Computed values

GGA-PBEsol gives NbNO5 (P4/nmm) (remark: doubtful) a harmonic mean of the directional hole effective masses of 2.045 mₑ.
GGA-PBEsol gives orthorhombic BaTeF6 (#43) (-2% axial strain in the [010] direction) (remark: doubtful) a harmonic mean of the directional hole effective masses of 5.049 mₑ.
PW91 predicts that orthorhombic SiO2 (#33) (+3% axial strain in the [001] direction) has a harmonic mean of the directional hole effective masses of 2.268 mₑ.
LDA gives monoclinic MgZn6O7 (#12) (keeping the CdZn6O7 lattice) a harmonic mean of the directional hole effective masses of 0.853 mₑ.
rev-vdW-DF2 gives hexagonal ordered W0.25Mo0.75Te2 (#187) (+3% uniaxial deformation along [0001], cell otherwise fixed) a harmonic mean of the directional hole effective masses of 0.655 mₑ, a strain-induced change in total energy of 2.501 meV atom⁻¹ and a uniaxial normal stress (compression negative) of 1.052 GPa.
AM05 predicts that tetragonal ordered Al0.75In0.25N (#139) (+2.4% axial strain in the [001] direction) (remark: doubtful) has a harmonic mean of the directional hole effective masses of 0.442 mₑ.
GGA-PBEsol gives tetragonal KInClBr (#99) a harmonic mean of the directional hole effective masses of 1.074 mₑ.
GGA-PBE gives Cs2TiCl6 (Fm-3m) (at 6 GPa) (remark: doubtful) a harmonic mean of the directional hole effective masses of 1.529 mₑ.
LDA predicts that layered perovskite KLaTiO4 (biaxial ε∥ = +1.6%, (001) plane) (remark: doubtful) has a harmonic mean of the directional hole effective masses of 4.998 mₑ.
PBE+D4 predicts that tetragonal Na6O2BrI (#123) (biaxial ε∥ = -0.5%, (100) plane) has a harmonic mean of the directional hole effective masses of 1.363 mₑ.
GGA-PBEsol gives InAl3P4 (P3m1) (+3% biaxial strain in the (11-20) plane) a harmonic mean of the directional hole effective masses of 0.320 mₑ.
vdW-DF-cx predicts that monoclinic CdZnW2O8 (#3) (biaxial ε∥ = -1%, (001) plane) (remark: doubtful) has a harmonic mean of the directional hole effective masses of 1.109 mₑ.
PW91 predicts that rhombohedral Y2GeTiO6 (#155) has a harmonic mean of the directional hole effective masses of 2.795 mₑ.
GGA-PBE gives tetragonal BaZnNF (#129) (remark: doubtful) a harmonic mean of the directional hole effective masses of 0.852 mₑ.
GGA-PBE predicts that CdCO3 (Pnma) (remark: doubtful) has a harmonic mean of the directional hole effective masses of 2.215 mₑ.
LDA gives monoclinic Al2GeSiO7 (#8) (remark: doubtful) a harmonic mean of the directional hole effective masses of 1.855 mₑ.
GGA-PBEsol predicts that monoclinic Al2B3N5 (#5) (biaxial ε∥ = +3%, (001) plane) has a harmonic mean of the directional hole effective masses of 0.658 mₑ, a strain-induced change in total energy of 22.77 meV atom⁻¹ and an average in-plane stress (tensile positive) of 15.88 GPa.
GGA-PBE predicts that monoclinic SbAl5P3As3 (#8) has a harmonic mean of the directional hole effective masses of 0.402 mₑ.
GGA-PBEsol gives rhombohedral Ba2HgGa2O6 (#166) (remark: doubtful) a harmonic mean of the directional hole effective masses of 1.170 mₑ.
GGA-PBEsol gives tetragonal PbZrO3 (#99) a harmonic mean of the directional hole effective masses of 0.550 mₑ.
LDA gives HgGa2S4 (P-42m) (remark: doubtful) a harmonic mean of the directional hole effective masses of 0.882 mₑ.
GGA-PBEsol predicts that SnHfO4 (I41/a) (on the lattice of SnGeO4) has a harmonic mean of the directional hole effective masses of 1.641 mₑ.
RPBE gives rhombohedral SrSc2TiO6 (#146) (remark: doubtful) a harmonic mean of the directional hole effective masses of 2.304 mₑ.
When CdSe (P63mc) is measured, the hole mass is 0.6 m_e (density-of-states). GGA-PBEsol predicts that zinc-blende CdSe has a harmonic mean of the directional hole effective masses of 0.124 mₑ.
Experiment gives unstrained Cu2S (γ) a hole mass of 0.58 m_e (single crystal, 300 K, thermoelectric power). r2SCAN+D3(BJ)-ATM gives Cu2S (P43212) (-0.5% uniaxial strain along [110]) (remark: doubtful) a harmonic mean of the directional hole effective masses of 0.995 mₑ.
rVV10 predicts that tetragonal CdSn3O4 (#99) has a harmonic mean of the directional hole effective masses of 1.010 mₑ.
GGA-PBE predicts that rhombohedral LiHNb2O6 (#146) (at 1.5 GPa) has a harmonic mean of the directional hole effective masses of 1.723 mₑ.
WC gives hexagonal BaAlBO3F2 (#190) (+0.75% axial strain in the [0001] direction) (remark: doubtful) a harmonic mean of the directional hole effective masses of 5.309 mₑ.
Measurements on WSe2 (single layer, P63/mmc) find a hole mass of 0.54 m_e (monolayer, film, ARPES). GGA-PBEsol gives 2H-WSe2 (+3% shear, axes [1-100] and [0001]) a harmonic mean of the directional hole effective masses of 0.831 mₑ.
PBE+D3(BJ) gives trigonal SnHfS4 (#156) a harmonic mean of the directional hole effective masses of 0.909 mₑ.
GGA-PBE gives tetragonal Na5AuO2S (#123) (biaxial ε∥ = -2.4%, (001) plane) a harmonic mean of the directional hole effective masses of 1.504 mₑ, a strain-induced change in total energy of 5.618 meV atom⁻¹ and an average in-plane stress (tensile positive) of -1.822 GPa.
TPSS gives monoclinic YLuSi2O7 (#5) (+1.6% uniaxial deformation along [001], cell otherwise fixed) a harmonic mean of the directional hole effective masses of 2.652 mₑ, a strain-induced change in total energy of -1.173 meV atom⁻¹ and a uniaxial normal stress (compression negative) of 3.204 GPa.